Crystal, Symmetry, System, Theory, Remark, Result, experiment
scission of surface-bound HCOOH into surface-bound HCO and OH on Mo(321), -, -, rev-vdW-DF2, this method missed its lab check, activation barrier from the adsorbed reactant 0.24 eV; energy of the transition state relative to the gas-phase reactant -1.52 eV, -
RuAl, Pm-3m, "in compression along [110], other stresses relaxed", RPBE, -, true compressive stress (at 0.8% compressive strain) 2.18 GPa; true compressive stress (at 2% compressive strain) 5.57 GPa; true compressive stress (at 4% compressive strain) 11.5 GPa; true compressive stress (at 6% compressive strain) 17.6 GPa; true compressive stress (at 8% compressive strain) 23.5 GPa; true compressive stress (at 10% compressive strain) 28.4 GPa, -
"NEt3 adsorbed on hydroxylated anatase TiO2(001), with 4.7 terminal OH per nm²", -, "coverage 0.78 per nm², intact", r2SCAN+rVV10, "the real surface's reconstruction is left out; at best metastable, as a reacted form is lower in r2SCAN+rVV10", shortest bond from adsorbate N to surface Ti 2.52 Å; largest change in C-N bond length on adsorption 0.029 Å; largest change in C-H bond length on adsorption -0.016 Å, -
diamond cubic Si, Fd-3m, "Zn on Si's site next to interstitial Fe, charge -1, spin 3/2, about C3v symmetry, nucleus: Si with 4 Si at 2.34 to 2.39 Å and 1 Fe at 2.46 Å, 2.46 Å from the atom with the most spin, mean of 3 alike", hybrid DFT (HSE06), the isotropic part lacks core polarization, principal ²⁹Si hyperfine value (smallest in size) -1.04 MHz; principal ²⁹Si hyperfine value (middle in size) -3.87 MHz; principal ²⁹Si hyperfine value (largest in size) -4.24 MHz, -
NH₃-promoted Si–N hydrolysis of the silicon nitride model cluster Si(NH₂)₃-NHSiH₃ in water, -, "3 additional explicit water molecules, 1 M etchant, associative mechanism", r2SCAN-D4/SMD//B3LYP-D4, this method missed its lab check; ωB97M-V's Si-N barriers are far below those from measured etch rates, "Gibbs energy barrier at 25 °C (largest rise from the reactants or any minimum reached first) 50.4 kJ/mol; log10 of the Eyring rate per bond in s⁻¹ (25 °C, 1 mol/L of etchant) 4.0", -
"thermal ALD of NiSi on Ni/Si-terminated NiSi(111) from NiCp2, then SiHCl3, then H2", -, "doses: 10 Pa for 2 s then 100 Pa for 10 s then 100 Pa for 10 s, with 5 s purges", a mean-field microkinetic model on r2SCAN+rVV10//rev-vdW-DF2 (worse than guessing on published processes), "this model missed its lab check; the model has no sink for the precursor's carbon, so any that stays limits growth; some by-products' volatility is assumed; no growth of NiSi, with solid SiC favoured; that may be false, as this functional puts deposition too far uphill; not yet steady", net Ni growth per cycle (200 °C) 0.00 atoms/nm²; net Si growth per cycle (200 °C) 0.00 atoms/nm²; net Ni growth per cycle (300 °C) 0.0066 atoms/nm²; net Si growth per cycle (300 °C) 0.0071 atoms/nm², -
"atomic H adsorbed on fluorinated α-Al2O3(0001), with 5.1 terminal F and 5.1 bridging F per nm²", -, at an adsorbate coverage of 0.73 per square nanometre, RPBE-D3//r2SCAN+rVV10, not checked against measurements, adsorption energy (negative if bound) -0.05 eV; adsorption energy (against half a free H2 molecule) 2.24 eV, -
interstitial H near the interface of SiO₂ on Si₀.₇₅Ge₀.₂₅(110) strained to Si, -, "0.1 Å into Si₀.₇₅Ge₀.₂₅ from interface 2, Si coordination 2 (charge +1) and 1 (charge -1)", TASK, one site in one model; a metastable level in HSE06; the same calculation in HSE06 missed its lab check, transition level above valence band of Si0.75Ge0.25 (0/-1) 0.08 eV, -
La₃Pd₄Si₄, #71, lattice parameters a < b < c, DFT (r2SCAN), -, lattice constant a 4.268 Å; lattice constant b 4.292 Å; lattice constant c 24.632 Å, "a = 4.225, c = 24.551 Å (X-ray diffraction, on the paper's own axes)"
gaseous MoOF2, -, name: difluorooxomolybdenum, binary-encounter-Bethe (BEB) theory on Hartree-Fock orbitals with an ωB97M-V threshold, not checked against measurements; Hartree-Fock's electronic state may differ from DFT's, total electron-impact ionization cross section at 100 eV 6.86 Å²; total electron-impact ionization cross section at 200 eV 6.24 Å²; total electron-impact ionization cross section at 500 eV 4.09 Å²; total electron-impact ionization cross section at 1000 eV 2.59 Å², -
gaseous InBr2I, -, name: dibromoiodoindium, binary-encounter-Bethe (BEB) theory on Hartree-Fock orbitals with an ωB97M-V threshold, not checked against measurements, peak total electron-impact ionization cross section 16.0 Å²; electron energy at the peak of the ionization cross section 62 eV, -
AlH(N(CH3)2)2 adsorbed on Al/Sc-terminated Al3Sc(111), -, -, rev-vdW-DF2, -, Al-H bond length within the adsorbate 1.67 Å, -